Calculated properties

According to r2SCAN+rVV10, hexagonal AlRu₇ (space group P-6m2) has a density of electronic states g(E) within roughly 0.2 eV on either side of the Fermi level of 0.759 states/eV per atom.
According to MN15-L, L12 Fe₃Ga has a density of electronic states g(E) within roughly 0.2 eV on either side of the Fermi level of 0.611 states/eV per atom, a ⟨vF⟩ of 3.552 10⁵ m/s, a spin polarisation in the vicinity of the Fermi level of -49.13 % and a highest spin moment of any atom of 2.739 Bohr magnetons. When Fe3Ga (Fm-3m) is measured, the ordered moment is 2.5 μB (for Fe).